Simulation summary

cadmium telluride (CdTe), (110) surface plane, film thickness 13.8 Å by HSE06@PBE => ionization potential (IP) 5.6 eV; vs experiment: ionisation energy 5.78 eV ((110) face)
Ga1 In1 N4 Sc1 Y1 (space group P2/m, monoclinic), neutral V_Y, supercell size: 32 atoms by PBEsol => mean radial displacement of the defect's first coordination shell (positive outward) 0.104 Å, largest displacement of a host atom 0.301 Å
Ge2 N2 O1 (010) (space group Cmc21, orthorhombic), film thickness 11.7 Å by PBE => average distance from each atom to its closest neighbor 1.791 Å, slab thickness between the outermost nuclei 10.36 Å, minimum nearest-neighbour distance 1.734 Å
chromium silicide (Cr3Si) (space group Pm-3n, cubic), Ga_Si, dopant: Ga, 25% by revPBE+SOC => mean density of states in a window of roughly ±0.4 eV centred on EF 0.709 states/eV per atom
AlB2-type ZrB2 by PBEsol => mean density of states in a window of roughly ±0.4 eV centred on EF 0.098 states/eV per atom
D022 HfAl3 (space group I4/mmm, tetragonal), Pb_Al (site 1 of 2), 1/27 substitution by r2SCAN => mean density of states in a window of roughly ±0.4 eV centred on EF 0.284 states/eV per atom
Hf4 S6 Ta1 Te4 (space group P-3m1, trigonal), neutral Te_i, 45-atom cell, μi = μi(pure element) by vdW-DF-cx (remark: doubtful: it includes the strain energy of another functional's geometry) => formation energy 2.5 eV
Ge3 Si2 Sn1 (11-20) (space group P3m1, trigonal), hydrogen-terminated film, 4.1 Å thick by PBEsol => calculated bandgap energy 1.9 eV